First-principles data

Crystal	Space group	Case	Theory	Remark	Magnetic moment [μB per atom]	experiment
BaCo2As2	I4/mmm	-	DFT (PBE)	-	0.07	-
Mn3Fe3Sn2	P-6m2, no. 187	-1.5% biaxial strain in the (0001) plane	r2SCAN meta-GGA	-	2.03	-
Ag2VAlO4	Imma, no. 74	-	r2SCAN meta-GGA	-	0.00	-
MoFePtNi	P4mm	-	DFT (PBE)	-	0.85	-
CoNiAl2	P4/mmm	+2% biaxial strain in the (001) plane	DFT-LDA	-	0.07	-
Eu4Ta2O9	P-3m1, no. 164	-	PBE+U	-	1.87	-
Ni2Te3O9	P63/m	-	PBE+U	-	0.00	-
Co2Ni3Cu2	R3m	-3% biaxial strain in the (0001) plane, other dimensions held	DFT (PBE)	-	0.69	-
CuMnP	P4/nmm	-1.2% uniaxial strain along [100]	WC	-	0.00	-
GdHgPb	P63/mmc	-	DFT (PBE)	-	2.38	-
K3Fe2CoF9	P4/mmm, no. 123	-	PBE+U	-	0.33	-
MgAu2CrF7	Imma	-	r2SCAN meta-GGA	-	0.27	-
CoCu	P-6m2, no. 187	-2.4% biaxial strain in the (11-20) plane	WC	-	0.82	-
MnFeNi2	C2/m, no. 12	+2% uniaxial strain along [100], other dimensions held	DFT (PBE)	not the ground state	1.43	-
CoZnO2	P3m1, no. 156	spins ferromagnetic	DFT (PBE)	-	0.75	-
LaNdCrO4	I4mm, no. 107	-	DFT (PBEsol)	-	1.00	-
FeMo2	P-3m1, no. 164	P-3m1 order with 42% unlike pairs	DFT (PBEsol)	-	0.70	-
MnFeCo3Pd3	P4mm, no. 99	-0.8% biaxial strain in the (001) plane	RPBE	-	1.60	-
V3Mn3O8	R-3m, no. 166	-	r2SCAN meta-GGA	-	1.43	-
SrCaV4O8	Imm2, no. 44	-	r2SCAN meta-GGA	-	0.57	-
VNbO4	Cmmm, no. 65	+1% biaxial strain in the (001) plane	MS2	-	0.31	-
FeLa2BiO6	R-3, no. 148	+1.6% uniaxial strain along [1-100], other dimensions held	DFT (PBEsol)	-	0.50	-
LuVHg	Fmm2, no. 42	-	DFT (PBEsol)	-	0.00	-
Ni3Pd	P-6m2, no. 187	-	DFT (PBEsol)	-	0.59	Ni0.75Pd0.25 (alloy, Fm-3m): saturation moment per atom = 0.59 μB
FeCuZnAl	P4mm, no. 99	at 8 GPa	RPBE	-	0.52	-
Mg2CuZnO4	R3m, no. 160	-	HSE03	-	0.12	-
DyNbS4	I-4m2, no. 119	-	DFT (PBEsol)	-	0.84	-
Zr2VRu3Si3	Amm2, no. 38	+1.2% biaxial strain in the (001) plane	DFT (PBE)	-	0.12	-
LiCu2F5	Cmcm, no. 63	-	vdW-DF2	-	0.00	-
Sc2V2GeSi	P4mm, no. 99	+1% uniaxial strain along [100]	DFT-LDA	-	0.00	-
SrFeCO2	P4/mmm, no. 123	-0.75% uniaxial strain along [001]	DFT (PBEsol)	-	0.35	-
AlVO3	Pm-3m, no. 221	-	vdW-DF	-	0.40	-